At the SevenNet-0 (machine-learned potential) level, NbVCN in P3m1 shows a bulk modulus K of 267 GPa.
At the DFT-r2SCAN level, Nb₂MoRu in P4/mmm, No. 123 shows a bulk modulus K of 238 GPa.
According to DFT-PBEsol, perovskite potassium magnesium fluoride has a bulk modulus K of 75 GPa. Experimentally, it has a bulk modulus of 71.2 GPa (cubic perovskite, high-pressure synchrotron powder x-ray diffraction).
At the DFT-PBEsol level, defect chalcopyrite cadmium thiogallate in I4̄, No. 82 (at 3 GPa) shows a bulk modulus K of 54 GPa.
According to DFT-PBEsol, alpha-chromium has a bulk modulus K of 285 GPa. When it is measured, the bulk modulus is 160 GPa (bcc).
According to PET-OMAD-S (machine-learned potential), CoOs3Al4 in Im-3m has a bulk modulus K of 223 GPa.
At the PET-OMAD-S (machine-learned potential) level, L12 Ni3Sn in Pm-3m shows a bulk modulus K of 174 GPa.
According to PET-OMAD-S (machine-learned potential), Sr2Ge in Pnma has a bulk modulus K of 28 GPa.
At the DFT-PBEsol level, NaInO2 in R-3m shows a bulk modulus K of 99 GPa.
At the DFT-PBEsol level, CdTl2Te4 in I-4 shows a bulk modulus K of 24 GPa.
According to DFT-PBEsol, LaPb₃ in Pm3̄m, No. 221 (at 2 GPa) has a bulk modulus K of 64 GPa.
According to DFT-PBEsol, PdAuCu₆ in Fm3̄m, No. 225 has a bulk modulus K of 174 GPa.
At the DFT-PBEsol level, wurtzite SiGe (+3.6% biaxial strain in the (0001) plane) shows a bulk modulus K of 61 GPa.
According to DFT-PBEsol, antifluorite lithium telluride (+2.4% uniaxial strain along [111]) has a bulk modulus K of 26 GPa.
According to DFT (LDA), RbYTe₂ in R3̄m, No. 166 has a bulk modulus K of 34 GPa.
According to DFT-r2SCAN, AlZrC2 in R-3m has a bulk modulus K of 204 GPa.